DFT results

formula; space group; case; lab value; method; remark; result
gallium silicide Ga8Si; I4/mmm; -; -; DFT-r2SCAN; -; cell volume per atom 18.4 Å3/atom
BaZnSbTe4; Cmce; -; -; DFT-r2SCAN; -; total magnetic moment per atom 0.00 Bohr magnetons per atom
barium palladium scandium oxide BaPdSc2O6; P21/c; -; -; DFT-r2SCAN; -; ΔHf -2.65 eV per atom
BeAl2Ge2As4; Pc; -; -; r2SCAN+rVV10; -; "D_calc 4.39 g/cm³; energy above the convex hull of competing phases 24 meV per atom; cohesive energy 3.88 eV per atom"
γ-selenium dioxide; -; -; -; r2SCAN+rVV10; -; bulk modulus 31 GPa
Sr5V6O18; Pmmm; -; -; DFT-r2SCAN; -; total magnetic moment per atom 0.00 Bohr magnetons per atom
nickel gallium antimonide Ni3Ga2Sb4; P-3m1; -; -; r2SCAN+rVV10; -; cell volume per atom 19.7 Å3/atom
Y-Sc-Ni compound Y2Sc3Ni3; Pbcm; -; -; DFT-r2SCAN; the magnetic order is undecided; "maximum on-site magnetic moment 0.13 μ_B; saturation magnetisation μ_0M_s 0.03 T; Fermi-level spin polarization magnitude 1 %"
Ni2In-type MnPtGa; -; -; saturation moment per atom = 1.05 μB (Ni2In type, powder, magnetometry); DFT-r2SCAN; -; total magnetic moment per atom 1.36 Bohr magnetons per atom
copper aluminum oxide Cu5AlO4; R3m; -; -; DFT-r2SCAN; -; cell volume per atom 11.3 Å3/atom
iron molybdenum fluoride FeMoF6; Imma; (011)-oriented surface; -; r2SCAN+U; may be polar; surface energy σ 0.61 J m⁻²
terbium trihydride; Pm-3n; -; TbH3 (hexagonal, P-3c1): density = 6.81 g/cm³; DFT-r2SCAN; -; "D_calc 7.52 g/cm³; energy above the convex hull of competing phases 45 meV per atom"
B2SeS2; C2/c; -; -; r2SCAN+rVV10; -; "D_calc 3.29 g/cm³; energy above the convex hull of competing phases -11 meV per atom; cohesive energy 4.69 eV per atom"
Ni2MnO2(BO3); P21/m; -; -; r2SCAN+U; -; cell volume per atom 9.4 Å3/atom
FeSi; P4/mmm; -; FeSi (P213): formation enthalpy = -78.659 kJ/mol, or -0.40762 eV/atom (298 K); DFT-r2SCAN; -; ΔHf -0.23 eV per atom
copper nickel chromium oxide CuNi2CrO6; R3; -; -; r2SCAN+U; -; "maximum on-site magnetic moment 1.91 μ_B; saturation magnetisation μ_0M_s 0.37 T; Fermi-level spin polarization magnitude 100 %"
cesium ruthenium hydride Cs2RuH8; C2/c; -; -; DFT-HSE06; -; computed lowest direct bandgap 4.30 eV
magnesium acetylide; P42/mnm; -; formation enthalpy = 87.86 kJ/mol (tetragonal, 298.15 K); r2SCAN+rVV10; -; ΔHf 0.31 eV per atom
Cd2SiO4; I4/mmm; -; Cd2SiO4 (Fddd): bulk modulus = 119.2 GPa (single crystal, 298 K, single-crystal X-ray diffraction in a diamond-anvil cell to 9.51 GPa); DFT-r2SCAN; -; bulk modulus 203 GPa
scandium hafnium nitride ScHf3N5; Pbam; -; -; DFT-r2SCAN; -; ΔHf -1.91 eV per atom
Ca-Sn compound CaSn6; R-3m; -; -; DFT-r2SCAN; -; "G 26 GPa; elastic modulus 64 GPa"
Sr-Rh-Ga compound Sr2RhGa; R3m; -; -; r2SCAN+rVV10; -; cell volume per atom 32.4 Å3/atom
sodium iron oxide NaFe2O5; Cmcm; -; -; DFT-r2SCAN; -; ΔHf -1.43 eV per atom
lanthanum nickel phosphide LaNi2P4; I4/mmm; -; -; DFT-r2SCAN; -; "G 56 GPa; elastic modulus 147 GPa"
Na-Y-Fe-Sn compound NaY3Fe4Sn12; Pm-3n; -; -; DFT-r2SCAN; -; bulk modulus 62 GPa
bismuth iron oxide Bi2FeO6; P-3; -; -; r2SCAN+U; -; "G 64 GPa; elastic modulus 168 GPa"
bismuth niobate; P3; -; BiNbO4 (phase not stated): band gap = 3.5 eV; DFT-r2SCAN; -; computed energy gap 3.26 eV
lead hafnium oxide PbHfO4; P2/c; -; -; DFT-r2SCAN; -; total magnetic moment per atom 0.00 Bohr magnetons per atom
Ni2SbTe; P-6m2; -; -; DFT-r2SCAN; -; bulk modulus 114 GPa
Sr4Y2(Se2)(P2Se6)Se4; P-1; -; -; DFT-r2SCAN; -; ΔHf -1.49 eV per atom
CoCuGa3; P3m1; (02-21) surface, no spin; -; DFT-r2SCAN; -; surface energy σ 1.36 J m⁻²
Sn2ClF3; P213; (201)-oriented surface; -; DFT-r2SCAN; -; surface energy σ 0.27 J m⁻²